DFT results

DFT (PBEsol) predicts that orthorhombic ordered Mg$_{0.25}$Zn$_{0.75}$O (Amm2, No. 38) (+2% uniaxial strain along [100], other dimensions held) has a reciprocal of the direction-averaged inverse hole effective mass of 0.654 m_0, a strain-induced change in total energy of 3.292 meV per atom and a σ (uniaxial, tension positive) of 4.443 GPa.
HSE06@PBE gives SnPbBr4 (P2/m) (+1.8% shear strain between [010] and [001]) a calculated E$_{g}$ of 2.7 eV.
SevenNet-l3i5 (machine-learned potential) gives A-site-ordered perovskite CaCu$_{3}$Ru$_{4}$O$_{12}$ a volume of 10 Å³ per atom. Experiment gives CaCu3Ru4O12 (Im-3) a volume of 10.25 Å³/atom (diffraction).
GW (G₀W₀@PBE) predicts that fluorite CdF2 (Fm-3m) (-3.6% biaxial strain in the (001) plane, other dimensions held) has a calculated E$_{g}$ of 5.9 eV. Experiment gives unstrained CdF2 (Fm-3m) a band gap of 8.0 eV (approximate value).
DFT (PBE) predicts that K2PdCl6 (Fm-3m) (remark: doubtful) has a direction-averaged optical dielectric constant of 3.577 and a long-wavelength index of refraction (isotropic average) of 1.891.
DFT-LDA gives monoclinic scandium yttrium gallium nitride Sc$_{3}$YGa$_{2}$N$_{6}$ (Cm, No. 8) (remark: doubtful: it includes the strain energy of another functional's geometry) a formation energy of -1.5 eV/atom.
revPBE gives TiSi3O8 (P3m1) (remark: doubtful: it includes the strain energy of another functional's geometry) a formation energy of -2.7 eV/atom.
MACE-MPA-0 (machine-learned potential) predicts that orthorhombic Ge$_{5}$Si$_{9}$ (Imm2, No. 44) has a formation energy of 0.0 eV/atom.
DFT (PBEsol) predicts that Ti4CN2 (I4/mmm) has a volume of 11 Å³ per atom.
mBJ predicts that monoclinic yttrium gallium nitride Y$_{3}$Ga$_{4}$N$_{7}$ (C2/m, No. 12) (remark: doubtful) has an effective mass of electrons of 0.88 m_0.
r2SCAN+rVV10 predicts that monoclinic ordered SnS$_{0.5}$Se$_{0.25}$Te$_{0.25}$ (Pm, No. 6) has a calculated lowest direct band-gap energy E$_{dir}$ of 0.937 eV.
r2SCAN meta-GGA gives hexagonal calcium iron nitride Ca$_{3}$FeN$_{3}$ (P6$_{3}$/m, No. 176) (+1% biaxial strain in the (0001) plane, other dimensions held) a density of states within about 0.4 eV of the Fermi energy of 0.222 states/eV per atom and a maximum spin magnetic moment on a single atom of 2.070 Bohr magnetons.